Task: estimate the r2SCAN result for chalcopyrite AgInS$_{2}$(110) surface [I$\bar{4}$2d, #122] (t$_{film}$ = 4.2 Å).
Answer: ionisation energy 6.32 eV

Q: What does r2SCAN give for the (10-10) surface of Al2Cu [P-3m1] (7.4 Å film) (remark: doubtful)?
A: The vacuum work function is 4.16 eV.

Task: estimate the HSE06@PBE result for pyrite-type ZnSe$_{2}$(110) surface [Pa$\bar{3}$, #205] (t$_{film}$ = 4.4 Å).
Answer: E$_{vac}$ − E$_{CBM}$ 3.91 eV

Q: What does PBE give for chalcopyrite MgSiN$_{2}$(110) surface (t$_{film}$ = 9.8 Å)?
A: The E$_{vac}$ − E$_{CBM}$ is 2.74 eV.

Task: estimate the RPBE+D3 result for hexagonal CdTe.
Answer: calculated smallest direct gap 0.927 eV
In the lab, CdTe (P63mc) shows a band gap of 1.47 eV (film, UV-Vis absorption).

Task: estimate the LDA result for a two-dimensional (2D) nanosheet of orthorhombic TaMoS$_{4}$ [Pmmn, #59] (thickness of 2 layers).
Answer: cleavage energy E$_{cl}$ 0.38 J m⁻²

Q: What does PBEsol give for O substituting for N in BN [F-43m] (1 in 27)?
A: The substitutional energy is 2.06 eV.

Task: estimate the PBEsol result for rock-salt PbSe(110) surface [Fm$\bar{3}$m, #225] (t$_{film}$ = 8.7 Å) (remark: doubtful: it includes the strain energy of another functional's geometry).
Answer: γ$_{surf}$ 0.35 J m⁻²

Task: estimate the PBE+D3(BJ) result for an As atom occupying a S lattice site (next to 3 Mo) in trigonal ordered W$_{0.75}$Mo$_{0.25}$S$_{0.5}$Se$_{1.5}$ [P3m1, #156] (1/6 substitution).
Answer: substitutional energy 1.82 eV

Q: What does r²SCAN+rVV10 give for orthorhombic MoPt$_{2}$(001) surface [Immm, #71] (t$_{film}$ = 8.3 Å)?
A: The electronic DOS in a window of about ±0.2 eV centered on the Fermi energy is 0.843 states/eV per atom.

Q: What does PBE+D3 give for a sheet of CdI2-type MgBr2 [P-3m1] (1 layer)?
A: The ionisation energy is 7.21 eV.

Task: estimate the LDA result for an As atom occupying a Sb lattice site in cubic Ca$_{3}$NSb [Pm$\bar{3}$m, #221] (1/7 substitution) (remark: doubtful: it includes the strain energy of another functional's geometry).
Answer: substitutional energy 0.14 eV